DFT results

MgCdS2 (Pmc21) was studied in PET-OMat-S (machine-learned potential), where its volume equals 24.6 Å³ per atom.
monoclinic GaS (C2/m, No. 12) was studied in r²SCAN+D3(BJ), where its volume equals 21.7 Å³ per atom. Experiment gives GaS (P63/mmc) a volume of 21.57 Å³/atom (diffraction).